Computed values

| Formula | Space group | System | Theory | Remark | Result | expt. |
|---|---|---|---|---|---|---|
| InP | R-3m | - | GW (G0W0 from PBE) | - | computed E_g^dir 0.946 eV | InP (cubic (-43m), F-43m): band gap = 1.35 eV |
| Li2NbBiO6 | R3 | - | r2SCAN+rVV10 | - | hole effective mass (harmonic mean over directions) 2.059 m_e | - |
| chromium antimonide | F-43m | under 10 GPa | r²SCAN | doubtful: it includes the strain energy of another functional's geometry | enthalpy difference with respect to the P63/mmc structure 860.8 meV/atom | - |
| Hf2TaC2N | P-3m1 | - | GGA-PBE | - | mean density of states in a window of roughly ±0.2 eV centred on E_F 0.248 states/eV per atom | - |
| CsPbCl2Br perovskite | P4/mmm | - | GGA-PBE | - | min. optical phonon freq. at Γ (imag. as negative) -26.35 cm-1 | - |
| RbO4I | F-43m | - | AM05 | - | polycrystalline shear modulus in the Voigt-Reuss-Hill approximation 3.10 GPa; E_Hill 8.37 GPa; elastic constant C11 12.05 GPa; elastic constant C12 8.04 GPa; elastic constant C44 4.14 GPa | - |
| grattarolaite (Fe3PO7) | - | (0001) in-plane biaxial strain of -2.4% | GGA-PBE | not the ground state | a-axis lattice constant 7.989 Å; lattice constant c 7.174 Å; ρ_calc 3.901 g/cm³; mean nearest-neighbour distance 1.759 Å; minimum distance from P to its nearest neighbors 1.547 Å; maximum first-shell P–neighbour separation r_max 1.588 Å | unstrained Fe3PO7 (R3m): density = 4.06 g/cm³ (single crystal, 298 K, X-ray diffraction); unstrained Fe3PO7 (rhombohedral, hexagonal setting, R3m): a = 8.006, c = 6.863 Å (300 K, powder X-ray diffraction) |
| zinc-blende Si0.5Ge0.5 | - | - | GW (G0W0 from PBE) | - | computed E_g 1.0 eV | Si0.5Ge0.5 (alloy, amorphous): optical gap = 1.43 eV (film, hydrogenated a-Si,Ge:H, about 50 at.% Ge, magnetron sputtered, Tauc plot) |